Ca2MnO2Cl2 (I4/mmm) by rVV10 → formation energy -2.40 eV per atom
BaBiO3 (R3, no. 146) by HSE06 (remark: without LO-TO splitting) → highest zone-center phonon frequency 579 cm⁻¹ [experiment: BaBiO3 (monoclinic distorted perovskite, C2/m): highest zone-centre phonon 570 cm⁻¹ (Raman scattering)]
CsNaS (P63/mmc, no. 194) by PBEsol → shear modulus (Hill average) 12.96 GPa, Young's modulus (Hill average) 32.32 GPa, elastic constant C11 46.11 GPa, elastic constant C12 17.33 GPa, elastic constant C13 12.63 GPa
Na3CrMo2O6 (C2/m) by vdW-DF-C09 (remark: not the ground state) → largest spin moment on one atom 2.387 μB
Mo2Al2C (P63/mmc) by HSE06 (remark: doubtful: it includes the strain energy of another functional's geometry) → formation energy -0.18 eV per atom
V2In (I4/mmm, no. 139) by AM05 → density of states within about 0.2 eV of the Fermi level 0.738 states/eV per atom, mean Fermi velocity 3.348 10⁵ m/s
ordered Ba0.75Ca0.25S (Cmmm, no. 65) by PBEsol → formation energy -2.11 eV per atom
ordered CdSe0.75Te0.25 (R3m, no. 160) by PET-OMat-S (machine-learned potential) (remark: without LO-TO splitting) → highest zone-center phonon frequency 183 cm⁻¹
K2NaI2Br (Immm, no. 71) by PBEsol → bulk modulus 14 GPa
NbCu (P4/mmm, no. 123) by r2SCAN → density of states within about 0.2 eV of the Fermi level 0.792 states/eV per atom, mean Fermi velocity 5.599 10⁵ m/s
CaMg5Se6 (C2/m), +0.5% biaxial strain in the (100) plane by r2SCAN → longest distance from Ca to its first shell of neighbours 2.889 Å, strain normal to the (100) plane -0.286 %
Li4NI (R-3m, no. 166) by r2SCAN → mean electron effective mass 0.39 electron masses
YInSe3 (Cm, no. 8) by PET-OMat-S+D3(BJ) (machine-learned potential) → volume 28.4 Å³ per atom
CsAcTeSe (R3m), +0.5% uniaxial strain along [11-20] by HSE06 → theoretical band gap 2.75 eV
monoclinic Ga2Se3, +1.5% biaxial strain in the (010) plane by PBEsol+D3 → energy relative to the unstrained cell 3.093 meV/atom, mean in-plane stress, positive in tension 1.311 GPa
Ga3AlAs3P (R3m, no. 160) by PET-MAD-S 1.6 (machine-learned potential) → mean lattice thermal conductivity at 300 K 28.22 W/(m K), lattice thermal conductivity across the c axis at 300 K 32.90 W/(m K), mean lattice thermal conductivity at 300 K with a single isotope of each element 28.76 W/(m K)
Na2MgHgF6 (R3, no. 146), +0.5% uniaxial strain along [1-100] by HSE06 → theoretical band gap 5.02 eV
ZrPb3O8 (C222, no. 21) by r2SCAN → formation energy -1.58 eV per atom
RuAg3 (P-6m2), on the lattice of RuRh3 by r2SCAN (remark: doubtful) → largest spin moment on one atom 1.194 μB
VGaF6 (R-3) by CHGNet 0.3.0 (machine-learned potential) → bulk modulus 24 GPa
Mn2SiSe4 (Cmmm, no. 65) by r2SCAN → formation energy -0.67 eV per atom
PbSe2 (I4/mcm, no. 140), +1.5% uniaxial strain along [100], other dimensions held by PET-OMAD-S (machine-learned potential) → energy relative to the unstrained cell 1.296 meV/atom, uniaxial stress, positive in tension 1.017 GPa
Ti4RuPd (P4/mmm, no. 123) by HSE06 → density of states within about 0.4 eV of the Fermi level 0.527 states/eV per atom
Mg3BN3 (P4/mmm, no. 123) by HSE06 → mean electron effective mass 0.32 electron masses